{"compound": "AlSiAs₃", "space_group": "Pnma, #62", "method": "r2SCAN shifted to the HSE06 gap", "long-wavelength index of refraction": 3.69, "high-frequency dielectric constant ε∞": 13.6, "refractive index n (λ = 589 nm)": 4.39, "long-wavelength birefringence": 0.074, "birefringence at 589 nm": 0.090, "E_onset (direct absorption, α = 1/μm) [eV]": 1.60}
{"compound": "C₆H₄LiNO₃", "space_group": "C2/c, #15", "method": "r2SCAN+rVV10 shifted to the HSE06 gap", "long-wavelength index of refraction": 1.79, "high-frequency dielectric constant ε∞": 3.22, "refractive index n (λ = 589 nm)": 1.87, "long-wavelength birefringence": 0.511, "birefringence at 589 nm": 0.616, "Abbe number (νd)": 14}
{"compound": "Al₂Ag₂SeS₃", "space_group": "C2, #5", "method": "r2SCAN shifted to the HSE06 gap", "long-wavelength index of refraction": 2.31, "high-frequency dielectric constant ε∞": 5.33, "refractive index n (λ = 589 nm)": 2.41, "long-wavelength birefringence": 0.068, "birefringence at 589 nm": 0.074, "Abbe number (νd)": 16}
{"compound": "VZnAgO₄", "space_group": "I-4, #82", "method": "r2SCAN shifted to the HSE06 gap", "long-wavelength index of refraction": 1.98, "high-frequency dielectric constant ε∞": 3.90, "refractive index n (λ = 589 nm)": 2.04, "long-wavelength birefringence": 0.031, "birefringence at 589 nm": 0.041, "Abbe number (νd)": 19}
{"compound": "TcNiBi₂O₆", "space_group": "P2₁/c, #14", "method": "r2SCAN+U shifted to the HSE06 gap", "long-wavelength index of refraction": 2.57, "high-frequency dielectric constant ε∞": 6.61, "refractive index n (λ = 589 nm)": 2.71, "long-wavelength birefringence": 0.033, "birefringence at 589 nm": 0.045, "E_onset (direct absorption, α = 1/μm) [eV]": 3.10}
{"compound": "Sc7V9O24", "space_group": "P1", "method": "r2SCAN+U shifted to the HSE06 gap", "long-wavelength index of refraction": 2.11, "high-frequency dielectric constant ε∞": 4.46, "refractive index n (λ = 589 nm)": 2.20, "long-wavelength birefringence": 0.052, "birefringence at 589 nm": 0.085, "E_onset (direct absorption, α = 1/μm) [eV]": 2.58}
{"compound": "ZnK₄Cl₆", "space_group": "R-3c, #167", "method": "r2SCAN+rVV10 shifted to the HSE06 gap", "long-wavelength index of refraction": 1.64, "high-frequency dielectric constant ε∞": 2.69, "refractive index n (λ = 589 nm)": 1.66, "long-wavelength birefringence": 0.005, "birefringence at 589 nm": 0.005, "Abbe number (νd)": 47}
{"compound": "CoZnLi₂F₆", "space_group": "R3, #146", "method": "r2SCAN+U shifted to the HSE06 gap", "long-wavelength index of refraction": 1.48, "high-frequency dielectric constant ε∞": 2.20, "refractive index n (λ = 589 nm)": 1.49, "long-wavelength birefringence": 0.007, "birefringence at 589 nm": 0.007, "Abbe number (νd)": 82}
{"compound": "RbUO3F", "space_group": "P21/m", "method": "r2SCAN shifted to the HSE06 gap+SOC", "long-wavelength index of refraction": 1.87, "high-frequency dielectric constant ε∞": 3.49, "refractive index n (λ = 589 nm)": 1.92, "long-wavelength birefringence": 0.086, "birefringence at 589 nm": 0.054, "Abbe number (νd)": 20}
{"compound": "Mn₃SnP₄O₁₆", "space_group": "Pm, #6", "method": "r2SCAN+U shifted to the HSE06 gap", "long-wavelength index of refraction": 1.98, "high-frequency dielectric constant ε∞": 3.93, "refractive index n (λ = 589 nm)": 1.71, "long-wavelength birefringence": 0.341, "birefringence at 589 nm": 0.500, "E_onset (direct absorption, α = 1/μm) [eV]": 1.47}
{"compound": "HfEuSi₂O₇", "space_group": "C2, #5", "method": "r2SCAN shifted to the HSE06 gap", "long-wavelength index of refraction": 1.81, "high-frequency dielectric constant ε∞": 3.28, "refractive index n (λ = 589 nm)": 1.87, "long-wavelength birefringence": 0.099, "birefringence at 589 nm": 0.136, "E_onset (direct absorption, α = 1/μm) [eV]": 2.92}
{"compound": "AlBiTe₃", "space_group": "P2₁/m, #11", "method": "r2SCAN+rVV10 shifted to the HSE06 gap", "long-wavelength index of refraction": 3.35, "high-frequency dielectric constant ε∞": 11.2, "refractive index n (λ = 589 nm)": 4.40, "long-wavelength birefringence": 0.687, "birefringence at 589 nm": 1.094, "E_onset (direct absorption, α = 1/μm) [eV]": 1.29}
{"compound": "HfAc₂Tl₂S₆", "space_group": "C2/m, #12", "method": "r2SCAN+rVV10 shifted to the HSE06 gap", "long-wavelength index of refraction": 2.46, "high-frequency dielectric constant ε∞": 6.08, "refractive index n (λ = 589 nm)": 2.65, "long-wavelength birefringence": 0.057, "birefringence at 589 nm": 0.108, "E_onset (direct absorption, α = 1/μm) [eV]": 2.97}
{"compound": "NpTl₂GeS₄", "space_group": "P2/m, #10", "method": "r2SCAN+rVV10 shifted to the HSE06 gap", "long-wavelength index of refraction": 3.09, "high-frequency dielectric constant ε∞": 9.53, "refractive index n (λ = 589 nm)": 3.43, "long-wavelength birefringence": 0.113, "birefringence at 589 nm": 0.059, "E_onset (direct absorption, α = 1/μm) [eV]": 1.58}
{"compound": "AmAuBr₆", "space_group": "C2/m, #12", "method": "r2SCAN+rVV10 shifted to the HSE06 gap", "long-wavelength index of refraction": 2.49, "high-frequency dielectric constant ε∞": 6.19, "refractive index n (λ = 589 nm)": 2.57, "long-wavelength birefringence": 0.556, "birefringence at 589 nm": 1.144, "E_onset (direct absorption, α = 1/μm) [eV]": 1.26}
{"compound": "TaAgBa₂O₆", "space_group": "Fm-3m, #225", "method": "r2SCAN shifted to the HSE06 gap", "long-wavelength index of refraction": 3.57, "high-frequency dielectric constant ε∞": 12.8, "refractive index n (λ = 589 nm)": 3.01, "E_onset (direct absorption, α = 1/μm) [eV]": 1.77, "computed absorption onset relative to the band gap [eV]": 0.08, "E_onset (direct absorption, α = 10/μm) [eV]": 1.77}
{"compound": "RbLiTl2Cl8", "space_group": "R32", "method": "r2SCAN+rVV10 shifted to the HSE06 gap", "long-wavelength index of refraction": 1.84, "high-frequency dielectric constant ε∞": 3.40, "refractive index n (λ = 589 nm)": 1.91, "long-wavelength birefringence": 0.064, "birefringence at 589 nm": 0.080, "Abbe number (νd)": 16}
{"compound": "La₃NaSiS₇", "space_group": "P6₃, #173", "method": "r2SCAN shifted to the HSE06 gap", "long-wavelength index of refraction": 2.43, "high-frequency dielectric constant ε∞": 5.89, "refractive index n (λ = 589 nm)": 2.56, "long-wavelength birefringence": 0.011, "birefringence at 589 nm": 0.012, "Abbe number (νd)": 14}
{"compound": "C₁₂H₂₄Al₂F₁₂N₂₄Zn₃", "space_group": "R-3, #148", "method": "r2SCAN+rVV10 shifted to the HSE06 gap", "long-wavelength index of refraction": 1.59, "high-frequency dielectric constant ε∞": 2.54, "refractive index n (λ = 589 nm)": 1.61, "long-wavelength birefringence": 0.103, "birefringence at 589 nm": 0.108, "Abbe number (νd)": 43}
{"compound": "Ti₂Ca₅N₆", "space_group": "P-1, #2", "method": "r2SCAN shifted to the HSE06 gap", "long-wavelength index of refraction": 2.40, "high-frequency dielectric constant ε∞": 5.74, "refractive index n (λ = 589 nm)": 2.55, "long-wavelength birefringence": 0.110, "birefringence at 589 nm": 0.130, "Abbe number (νd)": 12}
{"compound": "WSe₂", "space_group": "P-6m2, #187", "method": "r2SCAN+rVV10 shifted to the HSE06 gap", "long-wavelength index of refraction": 3.26, "high-frequency dielectric constant ε∞": 10.6, "refractive index n (λ = 589 nm)": 4.12, "long-wavelength birefringence": 0.725, "birefringence at 589 nm": 1.670, "E_onset (direct absorption, α = 1/μm) [eV]": 2.01, "expt.": "WSe2 (P63/mmc): refractive index = 4.5; WSe2 (layered, uniaxial, P63/mmc): size of the birefringence = 1.34 (at 1550 nm, optically negative, spectroscopic ellipsometry)"}
{"compound": "Er-211 (CuEr₂BaO₅)", "method": "r2SCAN shifted to the HSE06 gap", "long-wavelength index of refraction": 2.00, "high-frequency dielectric constant ε∞": 3.99, "refractive index n (λ = 589 nm)": 2.04, "long-wavelength birefringence": 0.081, "birefringence at 589 nm": 0.104, "Abbe number (νd)": 27}
{"compound": "Ca₂GeS₄", "space_group": "P2₁, #4", "method": "r2SCAN shifted to the HSE06 gap", "long-wavelength index of refraction": 2.23, "high-frequency dielectric constant ε∞": 4.99, "refractive index n (λ = 589 nm)": 2.32, "long-wavelength birefringence": 0.040, "birefringence at 589 nm": 0.043, "Abbe number (νd)": 19}
{"compound": "KBeP3O9", "space_group": "P212121", "method": "r2SCAN shifted to the HSE06 gap", "long-wavelength index of refraction": 1.51, "high-frequency dielectric constant ε∞": 2.29, "refractive index n (λ = 589 nm)": 1.52, "long-wavelength birefringence": 0.017, "birefringence at 589 nm": 0.017, "Abbe number (νd)": 87}
{"compound": "SnAl₄S₇", "space_group": "Pmn2₁, #31", "method": "r2SCAN shifted to the HSE06 gap", "long-wavelength index of refraction": 2.21, "high-frequency dielectric constant ε∞": 4.90, "refractive index n (λ = 589 nm)": 2.31, "long-wavelength birefringence": 0.046, "birefringence at 589 nm": 0.059, "Abbe number (νd)": 17}
{"compound": "C₁₈H₂₄N₂O₄Pd", "space_group": "P-1, #2", "method": "r2SCAN+rVV10 shifted to the HSE06 gap", "long-wavelength index of refraction": 1.72, "high-frequency dielectric constant ε∞": 2.97, "refractive index n (λ = 589 nm)": 1.76, "long-wavelength birefringence": 0.174, "birefringence at 589 nm": 0.187, "Abbe number (νd)": 31}
{"compound": "Rb3ScPu2S6", "space_group": "C2/m", "method": "r2SCAN+rVV10 shifted to the HSE06 gap", "long-wavelength index of refraction": 2.18, "high-frequency dielectric constant ε∞": 4.77, "refractive index n (λ = 589 nm)": 2.31, "long-wavelength birefringence": 0.199, "birefringence at 589 nm": 0.294, "E_onset (direct absorption, α = 1/μm) [eV]": 2.53}
{"compound": "CeAg8Se6", "space_group": "R-3", "method": "r2SCAN shifted to the HSE06 gap", "long-wavelength index of refraction": 2.98, "high-frequency dielectric constant ε∞": 8.89, "refractive index n (λ = 589 nm)": 3.26, "long-wavelength birefringence": 0.163, "birefringence at 589 nm": 0.607, "E_onset (direct absorption, α = 1/μm) [eV]": 1.73}
{"compound": "Ni₃Li₂TeO₈", "space_group": "C2/m, #12", "method": "r2SCAN+U shifted to the HSE06 gap", "long-wavelength index of refraction": 2.17, "high-frequency dielectric constant ε∞": 4.71, "refractive index n (λ = 589 nm)": 2.58, "long-wavelength birefringence": 0.166, "birefringence at 589 nm": 0.630, "E_onset (direct absorption, α = 1/μm) [eV]": 2.07}
{"compound": "TcNa₂I₆", "space_group": "R-3, #148", "method": "r2SCAN+rVV10 shifted to the HSE06 gap", "long-wavelength index of refraction": 2.39, "high-frequency dielectric constant ε∞": 5.70, "refractive index n (λ = 589 nm)": 3.26, "long-wavelength birefringence": 0.067, "birefringence at 589 nm": 0.365, "E_onset (direct absorption, α = 1/μm) [eV]": 1.97}
{"compound": "PuCu₂K₂Se₄", "space_group": "C2/m, #12", "method": "r2SCAN+rVV10 shifted to the HSE06 gap", "long-wavelength index of refraction": 3.01, "high-frequency dielectric constant ε∞": 9.03, "refractive index n (λ = 589 nm)": 2.37, "long-wavelength birefringence": 1.018, "birefringence at 589 nm": 0.632, "E_onset (direct absorption, α = 1/μm) [eV]": 0.85}
{"compound": "Li3ScF6", "space_group": "P-3c1", "method": "r2SCAN shifted to the HSE06 gap", "long-wavelength index of refraction": 1.44, "high-frequency dielectric constant ε∞": 2.07, "refractive index n (λ = 589 nm)": 1.45, "long-wavelength birefringence": 0.018, "birefringence at 589 nm": 0.018, "Abbe number (νd)": 94}